1. LaSi₂ (space group P6/mmm): PBEsol resistivity times mean free path, ρλ (along c) 12.72 10⁻¹⁶ Ω m²
2. AgPd₂Zr (space group I4/mmm): HSE06 (remark: without LO-TO splitting) highest zone-center phonon frequency 187 cm⁻¹
3. PbTl₂HgCl₄ (space group C2/m): r2SCAN0 calculated smallest direct gap 4.104 eV
4. WMnO₄ (space group P-1): HSE06 (remark: not the ground state) volume 11.6 Å³ per atom [lab value: WMnO4 (P2/c): volume 11.53 Å³/atom (diffraction)]
5. VTi₃C₂Si₂ (space group Pm): r2SCAN electron-phonon coupling constant λ 0.471, electrons' mean free path at 300 K 4.918 nm
6. Pd₄Nb (space group I4/m): HSE06 lowest optical phonon at the zone centre (negative if imaginary) 128.5 cm⁻¹
7. Sc₂S (space group P4/nmm): PBEsol lowest optical phonon at the zone centre (negative if imaginary) 96.64 cm⁻¹
8. Nb11Os (space group Immm): HISS calculated band gap 0.00 eV